Calculations on Cs<sub>2</sub>Ge<sub>2</sub>O<sub>3</sub> (space group I2<sub>1</sub>3) with r²SCAN+rVV10 yield an atomic volume of 22.2 Å3/atom.
With r²SCAN+rVV10, we obtain for Sr<sub>2</sub>RuPbC<sub>24</sub>H<sub>24</sub>Cl<sub>8</sub> (space group P-1) an atomic volume of 11.4 Å3/atom.
With r2SCAN, we obtain for GaVO<sub>4</sub> (gallium orthovanadate) (space group Pa-3) an atomic volume of 16.1 Å3/atom.
Calculations on BaSnO3 (space group P63/mmc) with HSE06 yield an atomic volume of 15.0 Å3/atom. In the lab, BaSnO3 (Pm-3m) shows a volume of 13.87 Å³/atom (diffraction).
Calculations on V<sub>2</sub>MoRe (space group Fm-3m) with r2SCAN yield an atomic volume of 14.0 Å3/atom.
Calculations on Pt7I8Br6 (space group Pnnm) with r2SCAN yield an atomic volume of 36.0 Å3/atom.
With r2SCAN, we obtain for Sr<sub>2</sub>AuSi<sub>3</sub> (space group Fmmm) an atomic volume of 23.6 Å3/atom.
With r²SCAN+rVV10, we obtain for Sb<sub>2</sub>Te<sub>3</sub> (diantimony tritelluride) (space group Pnma) an atomic volume of 34.5 Å3/atom. Measurements on Sb2Te3 (R-3m) find a volume of 31.97 Å³/atom (302 K, diffraction).
Calculations on KMgB<sub>4</sub> (space group P6/mmm) with r2SCAN yield an atomic volume of 11.7 Å3/atom.
Calculations on LaTa7O19 (space group Pm) with HSE06 yield an atomic volume of 13.5 Å3/atom.
With r2SCAN, we obtain for FeB<sub>2</sub> (iron diboride) (space group Pmmn) an atomic volume of 7.6 Å3/atom. Measurements on FeB2 (P6/mmm) find a volume of 8.12 Å³/atom (diffraction).
Calculations on RbAuZn (space group P-3m1) with LDA yield an atomic volume of 29.1 Å3/atom.